compound; symmetry; case; measured; method; remark; result
YZrF6 (yttrium zirconium fluoride); No. 225; +0.5% [110] uniaxial strain; -; HSE06 hybrid DFT; -; theoretical VBM–CBM gap 0.00 eV
Zr3S3Se2Te; No. 156; -; -; r2SCAN+D3(BJ); -; average volume per atom 24.9 Å³/atom
ordered Mg0.5Zn0.5O; No. 141; -; -; DFT (PBEsol); -; "lowest zone-center optical phonon frequency (negative if imaginary) 158.2 cm^-1; directionally averaged lattice thermal conductivity κL at 300 K 14.92 W/m-K; κ_lat ⊥ c at 300 K 15.39 W/m-K; lattice thermal conductivity κL along c at 300 K 13.99 W/m-K; directionally averaged lattice thermal conductivity at 300 K without isotope scattering 15.11 W/m-K"
thallium cobalt trichloride (TlCoCl3); No. 194; -1.6% isotropic strain within the (10-10) plane; unstrained TlCoCl3 (P63/mmc): a = 6.907, c = 5.981 Å (X-ray powder photographs); DFT (PBEsol); -; "c-axis lattice parameter 5.601 Å; mass density 5.535 g/cm^3; average nearest-neighbour interatomic distance 2.561 Å; minimum first-shell distance around Co 2.364 Å; longest Co bond length in the first coordination shell 2.380 Å; strain perpendicular to the (10-10) plane 1.246 %"
Sc2Cu3Zn intermetallic; No. 164; cell parameters taken from Sc2Ir3Zn; -; HISS+SOC; -; theoretical VBM–CBM gap 0.00 eV
CaY2F8 (calcium yttrium fluoride); No. 12; -; -; DFT-LDA; doubtful: it relaxed to a cell whose proportions differ from the given one's by over 8%; ΔEf -4.26 eV atom⁻¹
ordered MgSe0.5Te0.5; No. 166; +1% [1-100] uniaxial strain; -; r2SCAN meta-GGA; -; "strain energy per atom 0.667 meV/atom; uniaxial stress σ (positive in tension) 0.927 GPa"
ScGaWO6 (scandium gallium tungsten oxide); No. 163; -; -; evGW0@r2SCAN; -; theoretical VBM–CBM gap 4.06 eV
Y6P3TeS2; No. 12; shear strain of +1.12% between the [100] and [010] directions; -; PET-OMAD-S (machine-learned potential); -; "strain energy per atom 0.453 meV/atom; tangential stress 0.584 GPa"
PtNi5 intermetallic; No. 65; cell parameters taken from CoNi5; -; r2SCAN meta-GGA; -; theoretical VBM–CBM gap 0.00 eV
ordered Hf0.5Zr0.5TiAs; No. 107; -; -; PBEsol+DMFT; -; theoretical VBM–CBM gap 0.00 eV
K2SnSeTe; No. 11; -; -; DFT (PBEsol); -; "harmonic average of the effective mass of holes over crystal directions 0.384 mₑ; shear modulus (VRH average) 7.05 GPa; VRH-averaged elastic modulus E 18.30 GPa; highest Γ-point phonon frequency of the simulation cell 216.7 cm^-1; VRH Poisson's ratio 0.298; vL (polycrystal) 2.644 km/s"
Cd3Mg3S2Se4; No. 156; -; -; HISS; -; theoretical VBM–CBM gap 2.69 eV
alpha-TiPt; -; +3% [001] uniaxial strain; -; PBEsol+DMFT; -; "largest screened d-shell local moment in the paramagnetic phase 0.219 μB; highest instantaneous on-site magnetic moment of the d electrons 1.615 μB; quasiparticle mass enhancement factor m*/mb 1.202"
Sc2In2YN5 (scandium indium yttrium nitride); No. 160; -; -; vdW-DF-cx; -; harmonic average of the effective mass of holes over crystal directions 0.420 mₑ
ZnO; F-43m; -; ZnO (P63mc): volume = 11.90 Å³/atom (298 K, diffraction); TM; -; average volume per atom 12.0 Å³/atom